DFT results

We ran r²SCANh on AgPd(IO3)3 in P-1 and found that its theoretical minimum vertical gap between the valence and conduction bands is 2.95 eV. When orthorhombic AsCeRh in Pnma is calculated with r²SCAN+D3, the modulus of elasticity in shear (isotropic) is 34.9 GPa, the orientation-averaged Young's modulus is 94.4 GPa, the polycrystalline Poisson's ratio ν is 0.354, the C11 is 109 GPa, the C12 is 56.6 GPa and the C13 is 80.5 GPa. When UN in Fm-3m is calculated with GGA-PBEsol, the a-axis length is 4.807 Å. Experimentally, it has a = 4.89 Å (rocksalt, 300 K). When orthorhombic chromium monoboride is calculated with LDA, the magnetic moment per atom is 0.00 μ_B/atom. When monoclinic copper diphosphide in P2₁/c (r²SCAN-relaxed geometry) is calculated with HISS, the theoretical minimum vertical gap between the valence and conduction bands is 1.91 eV. When B1 rubidium iodide (using the r2SCAN-rVV10 relaxed structure) is calculated with r²SCAN+rVV10 with independent particles and G0W0's gap, at long wavelengths, the index of refraction (n) is 1.61 and the birefringence is 0.000. Experimentally, RbI (Fm-3m) has a refractive index of 1.73 (at 351 nm). When corundum-type Mg₄O₉Ta₂ is calculated with r²SCAN0 (remark: the highest of several in any direction), the longitudinal-optical (LO) phonon frequency at the Brillouin zone center is 838 cm^-1. When hexagonal Cs₂O₁₂TeW₃ in P6₃ is calculated with r²SCAN, the static dielectric constant κ is 21.3. When LuPd3 in Pm-3m is calculated with OFR2, the a-axis length is 4.026 Å. In the lab, LuPd3 (Pm-3m) shows a = 4.036 Å (diffraction). We ran HSE06+D3 on half-Heusler BiLaPd and found that its theoretical VBM–CBM gap is 0.49 eV. Experiment gives it a band gap of 0.05 eV (polycrystal, thermal activation of resistivity above room temperature). We ran LDA on phenakite-type FLiBe and found that its a-axis length is 13.020 Å and its c is 8.703 Å. Experimentally, it has a = 13.29, c = 8.91 Å (Be2SiO4 type, single crystal, hexagonal cell, single-crystal X-ray diffraction). When ErPdSb in F-43m is calculated with revPBE+D3, the average volume per atom is 22.3 Å³ per atom. We ran OFR2 on tetragonal thallium gallium telluride in I4/mcm and found that its average volume per atom is 30.2 Å³ per atom. In the lab, it shows a volume of 30.48 Å³/atom (diffraction). When rutile-type iridium oxide is calculated with optB86b-vdW, the m_spin(Ir) is 0.00 μ_B. When face-centered cubic strontium is calculated with HSE06+D3, the average volume per atom is 53.1 Å³ per atom. Experimentally, it has a volume of 56.32 Å³/atom (diffraction). When cubic rubidium borohydride in F4̄3m is calculated with rVV10, the theoretical minimum vertical gap between the valence and conduction bands is 5.85 eV. We ran HSEsol on rutile GeO2 in P42/mnm and found that its theoretical VBM–CBM gap is 4.04 eV. In the lab, it shows a band gap of 4.68 eV (rutile, 10 K, optical absorption). When zinc-blende BP in F-43m is calculated with PBEsol, harmonic, on the crystal relaxed again in that, the highest zone-centre mode frequency (LO/TO splitting included) is 817 cm^-1 and the frequency of the q = 0 transverse optical mode is 811 cm^-1. As measured, it has a zone-centre LO phonon of 829 cm⁻¹ (zincblende) and a zone-centre TO phonon of 823 cm⁻¹ (sphalerite). When zero-dimensional perovskite tetracesium lead hexabromide is calculated with GGA-PBE, the a-axis length is 14.065 Å and the c is 17.563 Å. Experimentally, it has a = 13.719, c = 17.308 Å (trigonal zero-dimensional halide, powder, 298 K, hexagonal setting, synchrotron XRD). When aragonite calcium carbonate is calculated with HSE06+D3, the average volume per atom is 11.0 Å³ per atom. Measurements on CaCO3 (Pnma) find a volume of 12.53 Å³/atom (diffraction). We ran r²SCAN on rhombohedral Al₂Li₃ in R3̄m and found that its a-axis length is 4.457 Å and its c is 14.115 Å. In experiments on Al2Li3 (R-3m), a = 4.508, c = 14.259 Å. We ran r²SCAN on MgNb2O6 in Pbcn (remark: of the electrons alone, at long wavelengths) and found that its index of refraction (n) is 2.13 and its birefringence is 0.200. When rock-salt thulium monotelluride (4f electrons treated as valence, r2SCAN+U geometry) is calculated with HISS, the theoretical VBM–CBM gap is 1.19 eV. As measured, it has a band gap of 0.3 eV (4f-5d gap). When rutile zinc fluoride is calculated with HSEsol (remark: without LO-TO splitting), the maximum zone-center phonon frequency (no LO-TO splitting) is 531 cm^-1. In the lab, ZnF2 (P42/mnm) shows a highest zone-centre phonon of 522 cm⁻¹ (rutile, single crystal, B2g, Raman). When spinel-type potassium tetracyanomercurate is calculated with vdW-DF-cx, the modulus of elasticity in shear (isotropic) is 2.66 GPa, the orientation-averaged Young's modulus is 7.56 GPa, the polycrystalline Poisson's ratio ν is 0.420, the C11 is 20.3 GPa, the C12 is 13.5 GPa and the C13 is 13.5 GPa. We ran r²SCAN0 on monoclinic titanium tetrachloride in P2₁/c and found that its average volume per atom is 32.3 Å³ per atom. In experiments on it, the volume is 29.62 Å³/atom (150 K, diffraction). We ran GGA-PBE on pyrite-type nickel disulfide in Pa3̄ and found that its average volume per atom is 14.9 Å³ per atom. In experiments on it, the volume is 15.32 Å³/atom (295 K, diffraction). We ran r²SCAN+rVV10 on trigonal cesium antimony bromide in P3̄m1 and found that its average volume per atom is 36.6 Å³ per atom. In the lab, it shows a volume of 37.80 Å³/atom (diffraction). We ran vdW-DF-cx on CsCl-type thallium chloride (remark: without LO-TO splitting) and found that its maximum zone-center phonon frequency (no LO-TO splitting) is 62 cm^-1. As measured, it has a zone-centre TO phonon of 63 cm⁻¹ (infrared reflectivity oscillator fit). When double perovskite barium magnesium tungstate in Fm3̄m (r²SCAN-relaxed geometry) is calculated with G₀W₀@r²SCAN, the theoretical minimum vertical gap between the valence and conduction bands is 4.84 eV. When bcc vanadium is calculated with r²SCAN+D4, the C33 is 284 GPa, the C44 is 16.3 GPa and the C66 is 16.3 GPa. In experiments on it, the C44 is 42.6 GPa (single crystal, 300 K). We ran rVV10 on full-Heusler Co₂SiTi and found that its average volume per atom is 12.0 Å³ per atom.